TlCO2H (Pnna, #52), (001) surface plane, 11.7 Å film by GGA-PBEsol → E_vac − E_CBM 3.33 eV
ordered YAs0.5Sb0.5, thin (11-20)-oriented layer, about 8 Å thick (on the ordered crystal's own axes), with Lu for the outermost Y by r²SCAN → E_vac − E_CBM 4.11 eV
ordered Rb0.5K0.5C (Pnma, #62), (010) surface plane, 8.6 Å film by HISS → E_vac − E_CBM 0.67 eV
ordered Ga0.6Al0.4P (C2, #5), (100) surface plane, 12.9 Å film by LDA → E_vac − E_CBM 3.72 eV
PbZnTe2 (P3m1), sheet, 1 layer by r2SCAN+D3(BJ) (remark: doubtful) → E_vac − E_CBM 4.08 eV
HgTlCl, thin (100)-oriented layer, about 9 Å thick (on the ordered crystal's own axes) by GGA-PBEsol → E_vac − E_CBM 3.92 eV
ScTlGeCl6, (11-20) film, about 10 Å thick (on the ordered crystal's own axes), with F for the outermost Cl by r²SCAN → E_vac − E_CBM 3.41 eV
CsGaBr4 (Pnma), (100) surface, 12.2 Å film by HSE12 → E_vac − E_CBM 2.60 eV
Sc3NO3 (P21/m, #11), (010) surface plane, 4.7 Å film by LDA → E_vac − E_CBM 3.11 eV
Cd2ZnTe3 (C2, #5), (100) surface plane, 13.5 Å film by r²SCAN → E_vac − E_CBM 3.75 eV
V2CdCl6 (C2/m, #12), two-dimensional crystal, 1 layer by r2SCAN+rVV10 (remark: not the ground state) → E_vac − E_CBM 3.10 eV
CaAg2GeF8 (Cmmm, #65), (010) surface plane, 11.4 Å film by r²SCAN → E_vac − E_CBM 3.99 eV
NbSe2IBr (P-1, #2), two-dimensional crystal, 2 layers by HSE12s → E_vac − E_CBM 3.91 eV
Si2GeSn (Fmm2), (010) surface, 14.5 Å film, hydrogen-capped by r²SCAN → E_vac − E_CBM 3.81 eV
ordered Sn0.75Ge0.25SSe, neutral antisite sulfur on the selenium sublattice (S_Se) (site 3 of 4) in a sheet, 36-atom cell by HISS → E_vac − E_CBM 5.29 eV
Bi2SeO6 (Ccce, #68), (110) surface plane, 8.0 Å film by LDA → E_vac − E_CBM 4.42 eV
Fr2NaInF6 (Fm-3m), (110) surface, 6.4 Å film by r²SCAN → E_vac − E_CBM 1.97 eV
ordered In0.8Ga0.2N (Imm2, #44), (100) surface plane, 5.2 Å film by LDA → E_vac − E_CBM 4.85 eV
RbSnCl3 (P21/m, #11), (001) surface plane, 7.8 Å film by HSE → E_vac − E_CBM 1.52 eV
MgNiO3 (R-3), (0001) surface, 18.0 Å film by TASK (remark: doubtful: the cell may not be fully relaxed) → E_vac − E_CBM 5.93 eV
Mo3S2Se4 (Cm, #8), two-dimensional crystal, 2 layers by HSE06+D3(BJ) (remark: doubtful) → E_vac − E_CBM 3.71 eV
BeHgS2 (Pmn21, #31), (100) surface plane, 3.7 Å film by r²SCAN → E_vac − E_CBM 3.78 eV
orthorhombic antiperovskite Ba3SiO, (001) surface plane, 7.4 Å film by SG4 → E_vac − E_CBM 1.37 eV
PbZrF6 (Cmme, #67), (110) surface plane, 15.6 Å film by GGA-PBEsol → E_vac − E_CBM 3.24 eV
K2HgTe2 (C2/m, #12), (110) surface plane, 14.6 Å film by PBEsol+D3 → E_vac − E_CBM 1.85 eV
Ga5N2PAs2 (R3m, #160), (11-20) surface plane, 7.3 Å film by GGA-PBEsol → E_vac − E_CBM 4.24 eV
CaMgSi2P4 (I-4), (100) surface, 15.8 Å film by HSE → E_vac − E_CBM 4.42 eV
Al2S3 (C2/m, #12), (100) surface plane, 22.3 Å film by rev-vdW-DF2 → E_vac − E_CBM 4.64 eV
CsVCl6 (F-43m, #216), (110) surface plane, 17.7 Å film by HSE → E_vac − E_CBM 5.94 eV
Zn3SSeTe (Imm2), (100) surface, 6.1 Å film by GGA-PBEsol → E_vac − E_CBM 3.79 eV
As2Se3, sulfur on the selenium site (S_Se) (3-fold site) in a sheet, 1 in 27 by GGA-PBEsol → E_vac − E_CBM 4.61 eV
ZnO (R3m, #160), (11-20) surface plane, 9.7 Å film by LDA → E_vac − E_CBM 4.52 eV [lab value: ZnO (P63mc): electron affinity 4.38 eV ((11-20) face)]